Simulation summary

Task: estimate the PET-OMAD-S (machine-learned potential) result for Sc2CuAl (space group Amm2).
Answer: cell volume per atom 18.5 Å³/atom

Task: estimate the hybrid DFT (HSE06) result for MgGePN (space group I2<sub>1</sub>2<sub>1</sub>2<sub>1</sub>) (remark: doubtful: it includes the strain energy of another functional's geometry).
Answer: mixing energy relative to MgGeP<sub>2</sub> and MgGeN<sub>2</sub> in the I-42d structure 215.7 meV atom⁻¹

Task: estimate the HISS+SOC result for Ga<sub>2</sub>S<sub>2</sub>Se (space group Cc).
Answer: cell volume per atom 23.1 Å³/atom

Q: What does DFT (PBEsol) give for ScPdCuZn (space group F-43m)?
A: The electronic DOS in a window of about ±0.2 eV centered on the Fermi energy is 0.523 states/eV per atom, the average electron speed at the Fermi level is 6.054 10⁵ m/s, the Voigt–Reuss–Hill shear modulus is 29.95 GPa, the E<sub>VRH</sub> is 83.24 GPa, the elastic stiffness c11 is 144.1 GPa and the elastic stiffness c12 is 116.7 GPa.

Q: What does optB86b-vdW give for L12 Pt<sub>3</sub>Ti (space group Pm-3m)?
A: The cell volume per atom is 15.1 Å³/atom.
In the lab, it shows a volume of 14.80 Å³/atom (diffraction).

Task: estimate the DFT (LDA) result for O1-NiO<sub>2</sub> (remark: doubtful: it relaxed to a cell whose proportions differ from the given one's by over 8%; without LO-TO splitting).
Answer: top zone-centre optical mode 659 1/cm

Q: What does rVV10 give for In<sub>8</sub>Bi<sub>2</sub>NiCu (space group I4/mmm) (remark: doubtful: it includes the strain energy of another functional's geometry)?
A: The mixing energy relative to NiBiIn<sub>4</sub> and CuBiIn<sub>4</sub> in the P4/mmm structure is 1.412 meV atom⁻¹.

Q: What does PET-OMat-S (machine-learned potential) give for TaGeAs (space group I4mm)?
A: The minimum optical phonon frequency ω<sub>min</sub> at the Γ point (imaginary modes negative) is 154.3 1/cm.